HfWC [P3m1] / revPBE / formation energy -0.43 eV/atom
tetragonal NbZrO<sub>4</sub> [P-4m2] / PBE (remark: doubtful: it includes the strain energy of another functional's geometry) / formation energy -2.85 eV/atom
hexagonal cobalt disilicide [P6/mmm] / SevenNet-l3i5 (machine-learned potential) / formation energy 0.17 eV/atom; vs measured: CoSi2 (Fm-3m): formation enthalpy = -98.7 kJ/mol (powder, 298 K, Knudsen effusion mass spectrometry)
cubic potassium hexabromostannate [Fm-3m] / PBEsol (remark: doubtful: it includes the strain energy of another functional's geometry) / formation energy -1.45 eV/atom; vs measured: K2SnBr6 (phase not stated): formation enthalpy = -1218 kJ/mol (298 K)
NbAs2 [C2/m], started as C2/m / PET-OMat-S (machine-learned potential) / formation energy -0.48 eV/atom
SnSi11 [Cm] / PBE / formation energy 0.13 eV/atom
rutile-type silica / r²SCAN (remark: doubtful: it includes the strain energy of another functional's geometry) / formation energy -2.80 eV/atom; vs measured: formation enthalpy = -874.4 kJ/mol, or -3.0207 eV/atom (stishovite, 298 K)
Al2 Lu1 O6 Y1 [P-3m1, #164] / revPBE (remark: doubtful: it includes the strain energy of another functional's geometry) / formation energy -3.01 eV/atom
orthorhombic CuAs<sub>2</sub> [Pnnm] / LDA / formation energy 0.14 eV/atom
cubic VCoSi [F-43m] / PBEsol / formation energy -0.60 eV/atom
VWS3Te [P3m1] / PBE+D3(BJ) / formation energy -0.71 eV/atom
GaSbSe<sub>3</sub>, free-standing 2D crystal / SevenNet-l3i5 (machine-learned potential) / formation energy -0.33 eV/atom
rhombohedral Ga<sub>7</sub>Sb<sub>6</sub>As [R3m] / PET-OMAD-S (machine-learned potential) / formation energy -0.14 eV/atom
cubic MgCdIn<sub>4</sub>Te<sub>8</sub> [F-43m] / r²SCAN / formation energy -0.49 eV/atom
cubic Ir<sub>3</sub>Al [Pm-3m] / MACE-MPA-0 (machine-learned potential) / formation energy -0.35 eV/atom
rhombohedral Hf<sub>3</sub>Zr<sub>3</sub>AlSn [R-3] / PBEsol / formation energy -0.28 eV/atom